Simulation summary

Task: estimate the PBE result for wurtzite beryllia (uniaxial strain ε = -1.6% along [0001]).
Answer: computed E$_{gap}$ 7.7 eV
Experimentally, unstrained BeO (wurtzite, P63mc) has a band gap of 10.6 eV.

Task: estimate the optB88-vdW result for tantalum diselenide (Pa-3).
Answer: compression modulus 106 GPa
Measurements on TaSe2 (phase not stated) find a bulk modulus of 44 GPa.

Q: What does PBE give for Na$_4$SiCS$_6$ (C2) (remark: doubtful)?
A: The hole effective mass (harmonic mean over directions) is 1.766 m_e.

Task: estimate the PBEsol result for ordered Si$_{0.5}$Sn$_{0.5}$ (P6$_3$/mmc).
Answer: lowest Γ-point phonon frequency excluding acoustic modes (imaginary reported as negative) 40.69 cm^-1

Q: What does PBE give for omega-titanium (at a pressure of 8 GPa)?
A: The volumetric strain is -6.083 %.

Q: What does r2SCAN give for Pb$_3$C$_2$Ge (P6$_3$mc) (remark: doubtful: it includes the strain energy of another functional's geometry)?
A: The E$_{form}$ is 1.2 eV atom⁻¹.

Task: estimate the r2SCAN result for MoHfCSi (R3m).
Answer: E$_{form}$ -0.4 eV atom⁻¹

Task: estimate the optB86b-vdW result for a 2D slab of tungsten diselenide (remark: without LO-TO splitting).
Answer: highest Γ-point phonon frequency 302 cm^-1

Q: What does r2SCAN give for CuTi (Amm2) (ε = -3% along [100], all other strain components zero)?
A: The electronic DOS in a window of about ±0.2 eV centered on the Fermi energy is 0.929 states/eV per atom, the strain energy is 8.111 meV per atom and the uniaxial stress (tension positive) is -5.896 GPa.

Q: What does MACE-MPA-0 (machine-learned potential) give for TiCoNiAl (P4mm)?
A: The E$_{form}$ is -0.5 eV atom⁻¹.

Q: What does PBEsol give for Al$_8$AsP$_3$Sb$_4$ (R3m) (at a pressure of 4.5 GPa)?
A: The lattice parameter a is 8.080 Å, the unit-cell edge length c is 19.93 Å, the density is 3.848 g cm⁻³, the nearest-neighbor distance averaged over all atoms is 2.415 Å, the shortest P–neighbor distance in the first coordination shell is 2.338 Å and the maximum distance from P to its first-shell neighbors is 2.419 Å.

Q: What does HSE06@PBE give for ordered Al$_{0.75}$In$_{0.25}$P (P-43m) ((001)-plane biaxial strain: +0.5%)?
A: The computed minimum direct band gap is 2.355 eV.

Q: What does HSE06 give for a sheet of Hg2SnBr6?
A: The computed minimum direct band gap is 2.633 eV.

Task: estimate the MS2 result for Ga3AlPAs3 (Pm) (remark: doubtful: it includes the strain energy of another functional's geometry).
Answer: E$_{form}$ -0.4 eV atom⁻¹

Task: estimate the MS2 result for a 2D slab of zirconium(IV) sulfide.
Answer: lowest Γ-point phonon frequency excluding acoustic modes (imaginary reported as negative) 165.0 cm^-1

Task: estimate the PBEsol result for spinel TiCrCuS$_4$ (Imma) ((100)-plane biaxial strain: -0.5%).
Answer: electronic DOS in a window of about ±0.4 eV centered on the Fermi energy 0.325 states/eV per atom, DOS spin polarization near E$_F$ 29.93 %, maximum local spin moment 2.648 μ_B, strain energy 0.553 meV per atom and avg. in-plane stress (+ = tension) -0.861 GPa

Q: What does r2SCAN give for Ta$_2$ZrC$_3$ (P-3m1) ((0001)-plane biaxial strain: +2.4%)?
A: The lattice parameter a is 3.290 Å, the unit-cell edge length c is 15.51 Å, the density is 11.18 g cm⁻³, the nearest-neighbor distance averaged over all atoms is 2.286 Å, the shortest Zr–neighbor distance in the first coordination shell is 2.338 Å and the maximum distance from Zr to its first-shell neighbors is 2.355 Å.

Task: estimate the MACE-MPA-0 (machine-learned potential) result for NbTaV$_2$O$_8$ (C2/m) (uniaxial strain ε = -1.5% along [100]).
Answer: V/N 12 Å^3/atom

Task: estimate the PW91 result for In2NAs (Pmn21).
Answer: V/N 22 Å^3/atom

Task: estimate the LDA result for CoFe$_2$ (R32) ((0001)-plane biaxial strain: -1.5%).
Answer: electronic DOS in a window of about ±0.2 eV centered on the Fermi energy 1.369 states/eV per atom

Task: estimate the PBE result for B2 silver(I) fluoride ((001)-plane biaxial strain: -1%).
Answer: strain energy 1.078 meV per atom and avg. in-plane stress (+ = tension) -0.931 GPa

Task: estimate the PBEsol result for AgNi (R-3m) (uniaxial strain ε = +1.5% along [0001]).
Answer: computed E$_{gap}$ 0.0 eV

Q: What does PBEsol give for a 2D slab of CoNbTe$_2$?
A: The computed E$_{gap}$ is 0.0 eV.

Q: What does PBE0 give for LiBiV4O12 (P-1) (at 7.5 GPa)?
A: The computed E$_{gap}$ is 3.1 eV.

Task: estimate the PET-OMat-S (machine-learned potential) result for TlAgSe$_2$ (I-42d) (remark: without LO-TO splitting).
Answer: highest Γ-point phonon frequency 162 cm^-1

Q: What does AM05 give for In$_2$CO (P3m1)?
A: The electronic DOS in a window of about ±0.2 eV centered on the Fermi energy is 0.184 states/eV per atom and the average v$_F$ is 4.331 10⁵ m/s.

Task: estimate the PBE result for 4H-silicon carbide (biaxially strained by +3% in the (0001) plane, cell otherwise fixed).
Answer: electron effective mass m* 0.34 m_e
When unstrained SiC (4H, P63mc) is measured, the electron mass is 0.36 m_e (conductivity).

Q: What does PBE+D3(BJ) give for Al$_3$B$_5$As$_8$ (P3m1)?
A: The V/N is 16 Å^3/atom.

Q: What does PBEsol give for ZrW2 (Fd-3m)?
A: The V/N is 18 Å^3/atom.
In experiments on it, the volume is 18.36 Å³/atom (diffraction).

Q: What does r2SCAN give for simple cubic tin (starting from the Pm-3m structure)?
A: The electronic DOS in a window of about ±0.4 eV centered on the Fermi energy is 0.546 states/eV per atom.

Task: estimate the PBEsol result for SnSi2Ge3 (P3m1) (at 3 GPa).
Answer: lattice parameter a 3.990 Å, unit-cell edge length c 9.835 Å, density 4.811 g cm⁻³, nearest-neighbor distance averaged over all atoms 2.400 Å, shortest Ge–neighbor distance in the first coordination shell 2.352 Å and maximum distance from Ge to its first-shell neighbors 2.601 Å

Q: What does PET-OMAD-S+D3(BJ) (machine-learned potential) give for Ga$_3$InSe$_2$S$_2$ (P3m1)?
A: The E$_{form}$ is -0.6 eV atom⁻¹.